Formula  Space group  Case  Method  Result  experiment
ordered Cd<sub>0.5</sub>Hg<sub>0.5</sub>S  P3m1  +2% uniaxial strain along [11-20]  Stillinger-Weber (force field)  volume 25.2 Å³/atom  -
MnCu<sub>4</sub>Al<sub>5</sub>  Imma  -  DFT-PBE  largest spin moment on one atom 2.320 μB  -
MgSiN<sub>2</sub>  R-3m  -  MACE-MPA-0 (machine-learned potential)  energy of formation -0.95 eV/atom  -
α-Zr  -  +3% biaxial strain in the (10-10) plane  PET-OMat-S (machine-learned potential)  volume 24.1 Å³/atom  unstrained Zr (P63/mmc): volume = 23.28 Å³/atom (diffraction)